crystal & space group & case & method & remark & result & lab value \\
\hline
orthorhombic TiHfSiGe & Pmm2, No. 25 & - & SCAN & - & density of electronic states g(E) within roughly 0.2 eV on either side of the Fermi level 0.460 states/eV per atom & - \\
rock-salt PbTe & Fm-3m, No. 225 & - & PBE0 & - & calculated bandgap energy 1.51 eV & band gap 0.31 eV (cubic, 298 K) \\
Nb2VN3 & Cm & - & PBE & - & calculated bandgap energy 0.00 eV & - \\
rhombohedral SnSi5C6 & R3, No. 146 & uniaxial strain ε = -2.25% along [1-100] & PBEsol0 & - & calculated lowest direct bandgap 3.959 eV & - \\
trigonal MgPbLi2P2O8 & P-3, No. 147 & [11-20] axis strained by +1.6%, remaining dimensions unchanged & PBE & - & strain energy 1.347 meV/atom; longitudinal stress in uniaxial tension (+) or compression (−) 2.468 GPa & - \\
orthorhombic Fe4Ba2P3Br3 & Amm2, No. 38 & uniaxial strain ε = +3% along [100] & PBE & - & net magnetization 0.90 μB per atom & - \\
rhombohedral AlInO3 & R3m, No. 160 & - & PBEsol & - & cell volume per atom 11.1 Å³ per atom & - \\
trigonal TiO2 & P3_121, No. 152 & - & PBE & - & cell volume per atom 20.2 Å³ per atom & TiO2 (P42/mnm): volume 10.38 Å³/atom (diffraction) \\
TaMo3N4 & P-3m1 & - & PBE & - & calculated bandgap energy 0.00 eV & - \\
CsCl-type RbI & Pm-3m & -1% biaxial strain in the (001) plane & RPBE & without LO-TO splitting & highest optical phonon frequency at Γ 40 1/cm & RbI (Fm-3m): highest zone-centre phonon 76 cm⁻¹ (film, far-infrared transmission) \\
monoclinic InSc2Y3N6 & P2/m, No. 10 & uniaxial strain ε = +1.5% along [100] & PBEsol & - & cell volume per atom 13.1 Å³ per atom & - \\
trigonal Al2GaInSb4 & P3m1, No. 156 & 10% unlike-species pairs, P3m1 ordering & PBEsol & - & cell volume per atom 30.4 Å³ per atom & - \\
rhombohedral MoVN2 & R-3m, No. 166 & - & PBE & doubtful & calculated density 7.686 g/cm3; mean NN distance 2.088 Å; unit-cell parameter a 2.949 Å; length of lattice vector c 15.05 Å; average nearest-neighbor distance at the 6-coordinate V site 2.060 Å & - \\
rhombohedral ordered AlP0.5As0.5 & R3m, No. 160 & (0001) biaxial strain, ε = +1.2% & GFN1-xTB (tight binding) & - & minimum optical phonon frequency ω_min at the Γ point (imaginary modes negative) 68.28 1/cm & - \\
orthorhombic Sn2VSc & Pmn2_1, No. 31 & ↑↓↑↓ spin stacking of (001) planes & PBEsol & - & cell volume per atom 20.6 Å³ per atom & - \\
fresnoite (TiBa2Si2O8) & - & - & WC & doubtful: it includes the strain energy of another functional's geometry & ΔEf -3.14 eV atom⁻¹ & - \\
SiS2-type BeCl2 & - & - & PBEsol+D3 & - & hole effective mass (harmonic mean over directions) 3.038 m_0 & - \\
rhombohedral GeBiSbS4 & R3m, No. 160 & - & r2SCAN+rVV10 & - & calculated lowest direct bandgap 0.275 eV & - \\
hexagonal BiNa3 & P6_3/mmc, No. 194 & - & MACE-MPA-0 (machine-learned potential) & - & cell volume per atom 31.6 Å³ per atom & - \\
orthorhombic Sn6Cr6Tm & Cmmm, No. 65 & - & PBE & - & cell volume per atom 18.7 Å³ per atom & - \\
orthorhombic ordered W0.5Mo0.5N & Pmm2, No. 25 & uniaxial strain ε = -1.5% along [100] & WC & - & density of electronic states g(E) within roughly 0.2 eV on either side of the Fermi level 0.518 states/eV per atom; average Fermi velocity 5.436 10⁵ m/s & - \\
CsPbI3 & I4/mcm & - & PET-MAD-S 1.6 (machine-learned potential) & - & cell volume per atom 49.2 Å³ per atom & CsPbI3 (Pnma): volume 44.39 Å³/atom (293 K, diffraction) \\
alpha-MnTe & - & - & LDA & doubtful & density of electronic states g(E) within roughly 0.2 eV on either side of the Fermi level 0.284 states/eV per atom & - \\
otavite (CdCO3) & R-3c, No. 167 & - & PBE0 & - & calculated bandgap energy 5.46 eV & - \\